Simulation summary

formula	space group	system	method	calculated smallest direct gap [eV]	expt.
Al3PAsSb	P3m1	-1% [11-20] uniaxial strain	PBE0	1.884	-
WSSe	P-6m2	-	GFN1-xTB (tight binding)	0.289	WSSe (alloy, P63/mmc): optical gap = 1.77 eV (1 layer, micro-photoluminescence peak)
Li3AgCl3Br	I4mm	+1% [110] uniaxial strain	PBE+D3	3.480	-
scheelite-type yttrium orthovanadate	-	-	DFT-PBEsol	2.720	YVO4 (I41/amd): band gap = 3.5 eV
ordered ScBr1.5I1.5	P-6	-	PBEsol0	3.201	-
ordered SnS0.5Se1.5	P-3m1	at a pressure of 1.5 GPa	HSE06@PBE	1.592	-
3R-MoSSe	R3m	-3% biaxial strain in the (0001) plane, other dimensions held	PBE+D3(BJ)	1.788	-
1T-hafnium disulphide	P-3m1	(0001) in-plane biaxial strain of -3.6%, no out-of-plane cell relaxation	DFT-r2SCAN	1.588	-
Li16Sb2N8O	R-3	-	HSE06@PBE	3.593	-
ordered MoS1.5Se0.5	-	sheet, +0.5% equibiaxial in-plane strain	HSE06@PBE	2.243	-
ordered Sc0.5In0.5N	R-3m	-	DFT-PBE	2.269	-
YScGaN3	Imm2	-	PBEsol0	3.339	-
delafossite LuAgO2	-	uniaxial strain ∥ [11-20]: +1.5%, transverse dimensions constant	DFT-PBEsol	2.945	-
InSbSe2Te	R3m	-	r²SCAN+rVV10	1.104	-
ordered Si0.5Sn0.5	P6_3mc	-	HSE06@PBE	0.947	-
ordered CdSe0.5Te0.5	P3m1	under biaxial strain of +3% in the (0001) plane	mBJ	1.420	-
Mo2SeTe3	P3m1	+0.75% biaxial strain in the (0001) plane	DFT-HSE06	1.139	-
2H-zinc(II) selenide	-	-	PBE0	2.837	band gap = 2.8 eV (wurtzite, 0 K, direct)
CdZnGa4O8	F-43m	+3% [001] uniaxial strain	PBE+D3(BJ)	2.027	-
LiCaAlF6	P-31c	+2% biaxial strain in the (0001) plane	DFT-HSE06	9.797	unstrained LiCaAlF6 (P-31c): band gap = 12.65 eV (single crystal, synchrotron VUV reflection and luminescence excitation spectra)
Li2SnWO6	P4/m	-	LAK	3.404	-
cubic cadmium selenide	F-43m	-	PBE+D4	0.555	band gap = 1.7 eV (zincblende, 300 K)
La2TaPO8	Cm	-	DFT-r2SCAN	3.709	-
Pb2TiSnO6	Pmm2	-	GW (G0W0@PBEsol)	3.714	-